ZrH2As2O6 in P-3m1 by r2SCAN+D4 => formation energy from the elements -1.69 eV per atom
Ag16Al15SbSe8S24 in P1 by r2SCANh => formation energy from the elements -0.85 eV per atom
PrAu9Zn3 in C2/m by r²SCAN => formation energy from the elements -0.36 eV per atom
NdCo2Ge2 in I4/mmm by r²SCAN => formation energy from the elements -0.55 eV per atom
V2SiO5 in Fddd by r2SCAN+U => formation energy from the elements -2.75 eV per atom
CaTi2O5 in Pmmn by HSE => formation energy from the elements -3.25 eV per atom
CdInAsS in R3m by r2SCAN+rVV10 => formation energy from the elements -0.55 eV per atom
SrZn(SO3)2 in P21/c by r²SCAN => formation energy from the elements -1.86 eV per atom
α-CdP2 by r2SCAN+rVV10 => formation energy from the elements -0.18 eV per atom
Ta2NbB4 in Immm by r²SCAN => formation energy from the elements -0.84 eV per atom
TbIrGa3 in Pm-3m by r²SCAN => formation energy from the elements -0.75 eV per atom
Ag8Ga7SbO16 in R-3m, spin-restricted by HSE => formation energy from the elements -1.15 eV per atom
Zr2NTe in P6_3/mmc by r²SCAN => formation energy from the elements -1.32 eV per atom
YOsB4 in Pbam by r2SCAN+rVV10 => formation energy from the elements -0.64 eV per atom
Fe4Ir in I4/m by r²SCAN => formation energy from the elements -0.13 eV per atom
Hf5AgSn3 in P6_3/mcm by r²SCAN => formation energy from the elements -0.36 eV per atom
ThCoC2 in Amm2 by r²SCAN => formation energy from the elements -0.33 eV per atom
GeNbTe6 in C2/m by r2SCAN+rVV10 => formation energy from the elements -0.23 eV per atom
Ni15Si24Bi in P3m1 by r²SCAN => formation energy from the elements -0.27 eV per atom
Ca2ZnN2 in I4/mmm by HSEsol => formation energy from the elements -0.76 eV per atom; vs experiment: formation enthalpy -378.9 kJ/mol (powder, high-temperature oxide melt drop solution calorimetry)
B2C18O4F12 in C2/c by r²SCAN => formation energy from the elements -0.87 eV per atom
α″-Cd3As2 in P42/nmc by r2SCAN+rVV10 => formation energy from the elements -0.15 eV per atom; vs experiment: Cd3As2 (tetragonal, I41/acd): formation enthalpy -9.1 kcal/mol, or -0.0789 eV/atom (298 K)
CuPdAsSe2 in Cmc2_1 by r2SCAN+rVV10 => formation energy from the elements -0.32 eV per atom
CaCu4Al8 in I4/mmm by r²SCAN => formation energy from the elements -0.29 eV per atom
Cu2HgGeSe2S2 in C2 by r2SCAN+rVV10 => formation energy from the elements -0.33 eV per atom
MgIn2S4 in R-3m by rev-vdW-DF2 => formation energy from the elements -0.87 eV per atom
SnRe2O8 in P-3m1 by r²SCAN => formation energy from the elements -1.64 eV per atom
Zr3N2 in R-3c by r²SCAN => formation energy from the elements -1.58 eV per atom
CaMn2O4 in Pbcm by r2SCAN+U => formation energy from the elements -2.47 eV per atom
cubic SrFeO3 in Pm-3m by BEEF-vdW => formation energy from the elements -2.03 eV per atom
Ti2NbBi in P4/mmm by r²SCAN => formation energy from the elements -0.17 eV per atom
Zr2SbAs in R3m by r²SCAN => formation energy from the elements -1.09 eV per atom